Task: estimate the HSE06@PBE result for Cs2PdF6 [Fm-3m].
Answer: theoretical band gap 4.51 eV

Q: What does LDA (VWN) give for a nanosheet of TlGaSe₂?
A: The theoretical band gap is 0.71 eV.

Q: What does MS2 give for Sr₂PbHfO₆ [Fm-3m]?
A: The theoretical band gap is 2.90 eV.

Q: What does HSE06 give for Mg₃ZnGe₂O₈ [R-3m]?
A: The theoretical band gap is 4.19 eV.

Task: estimate the HSE06@PBE result for SrPbZr₂O₆ [Pmm2] (-1.2% uniaxial strain parallel to [010]) (remark: doubtful: the step to a band edge, which was taken from another method's bands, may not hold here).
Answer: theoretical band gap 4.80 eV

Task: estimate the PBE0@PBE result for BeZnO₂ [P3m1].
Answer: theoretical band gap 4.70 eV

Q: What does HSEsol give for TiSiC₂ [P3m1]?
A: The theoretical band gap is 1.82 eV.

Q: What does LDA give for Cr₃SnN [R-3m]?
A: The theoretical band gap is 0.00 eV.

Task: estimate the WC result for TiNi₂AuZn₂ [P4mm] (biaxial ε∥ = -1.6%, (100) plane).
Answer: theoretical band gap 0.00 eV

Q: What does GFN1-xTB (tight binding) give for a sheet of NbMoS4 (+2% biaxial strain in its plane)?
A: The theoretical band gap is 0.00 eV.

Q: What does PW91 give for 211 MAX phase Nb₂AlC?
A: The theoretical band gap is 0.00 eV.
Experimentally, Nb2AlC (P63/mmc) has a band gap of 0 eV (a metal, no gap).

Task: estimate the HSE06@PBE result for ordered W₀.₂₅Mo₀.₇₅Se₂ [Pmm2] (lattice parameters set to WMo₃S₈ values).
Answer: theoretical band gap 1.02 eV